First-principles data

crystal; symmetry; system; functional; atomic volume [A^3/atom]; measured
GaAl4P5; Imm2; -; PET-MAD-S 1.6+D3(BJ) (machine-learned potential); 20; -
SnGe3; R3m; (11-20)-plane biaxial strain: -1%; PBEsol; 25; -
Si3CO8; C2; (001)-plane biaxial strain: +0.75%; MACE-MPA-0 (machine-learned potential); 13; -
CdZn2Sb2; P-3m1; -; PBEsol; 23; -
33R-SiC; -; +0.8% [0001] uniaxial strain; PBEsol; 10; unstrained SiC (P3m1): volume = 10.35 Å³/atom (diffraction)
Mg2CdZnO4; P4/mmm; -; LDA; 10; -
TaAl; Cmmm; -; LDA; 16; -
L12 Pt3In; Pm-3m; -; CHGNet 0.3.0 (machine-learned potential); 17; volume = 15.86 Å³/atom (diffraction)
HfZr2N3; P-3m1; +1.5% [0001] uniaxial strain; CHGNet 0.3.0 (machine-learned potential); 12; -
Rb2PbCdF6; P4/mmm; -; PBEsol; 20; -
Nb2TiN3; I4/mmm; -; PBEsol; 10; -
MnCoPtNi; Pmmm; -; MACE-MPA-0 (machine-learned potential); 13; -
GaIn3N4; P3m1; -; vdW-DF-cx; 15; -
Sr2PbMoO6; Fm-3m; at 4.5 GPa; PET-OMat-S (machine-learned potential); 15; -
RuFeAl2; P4/mmm; under 4 GPa; PBE; 13; -
Cd4Se3S; Pm-3m; (001)-plane biaxial strain: +2%; LDA; 22; -
ScMn4Ga4Al4; I4/mmm; -; PBE; 15; -
Ba4SrZr5O15; Cmmm; +0.75% biaxial strain in the (001) plane; rigid-ion Morse (force field); 15; -
zinc-blende GaAs; -; -; AM05; 23; volume = 22.59 Å³/atom (diffraction)
Ba2ZrTiSe6; Pmm2; under 1.5 GPa; LDA; 25; -
W6CdSnSe6; P-6; -; PBE; 22; -
KCuO; I4/mmm; -; PBEsol; 19; volume = 19.82 Å³/atom (diffraction)
NbCo; P-6m2; -; LDA; 14; -
Sr2HfPbO6; P4/m; -; SevenNet-l3i5 (machine-learned potential); 15; -